Simulation summary

cubic perovskite MgTiO3 was studied in HSE06 hybrid DFT, where its theoretical E_gap equals 3.09 eV. Measurements on MgTiO3 (geikielite, R-3) find a band gap of 3.7 eV.
Within SG4, BaNi2Cu3 (P6/mmm, #191) is found to have a theoretical E_gap of 0.00 eV.
Within HSE06 hybrid DFT, SrPt3Al2 (P6/mmm) is found to have a theoretical E_gap of 0.00 eV.
Within rev-vdW-DF2, Co2SbAsS2 (P2_1, #4) is found to have a theoretical E_gap of 0.45 eV.
Within DFT (PBEsol), Pd2SiGe2 (Cm, #8) is found to have a theoretical E_gap of 0.00 eV.
awaruite (Ni3Fe) (uniaxially strained by -3% along [110], zero transverse strain) was studied in OFR2, where its theoretical E_gap equals 0.00 eV.
Within HSE06 hybrid DFT, Cd3Hg2S4Se (R3m, #160) is found to have a theoretical E_gap of 1.01 eV.
Within LDA (VWN), Al4P3As (P-4m2, #115) (+2% biaxial strain parallel to (001), zero out-of-plane strain) is found to have a theoretical E_gap of 1.37 eV.
Within HSE12s, Zr2VAl3 (R-3m, #166) (uniaxially strained by +2.4% along [0001], zero transverse strain) is found to have a theoretical E_gap of 0.00 eV.
Within r2SCAN+rVV10, PdAg2F6 (P-31m, #162) is found to have a theoretical E_gap of 1.19 eV.
Within DD-r2SCANH, Ga5Sb3Se3 (Pmm2, #25) is found to have a theoretical E_gap of 0.87 eV.
Within HSE06 hybrid DFT, TiPd5P (P4/mmm, #123) is found to have a theoretical E_gap of 0.00 eV.
InAl7N5AsP2 (Pm, #6) (uniaxial [010] strain of +2%) was studied in HSE06 hybrid DFT, where its theoretical E_gap equals 0.65 eV.
Ni2AlGa (P4/mmm, #123) was studied in HSE06 hybrid DFT, where its theoretical E_gap equals 0.00 eV.
Within r2SCAN meta-GGA, BaLaGa2O6 (Fm-3m, #225) is found to have a theoretical E_gap of 0.00 eV.
rhombohedral LaAlO3 (R-3c) was studied in r2SCANh, where its theoretical E_gap equals 5.20 eV. In experiments on it, the band gap is 5.6 eV (single crystal, optical measurement).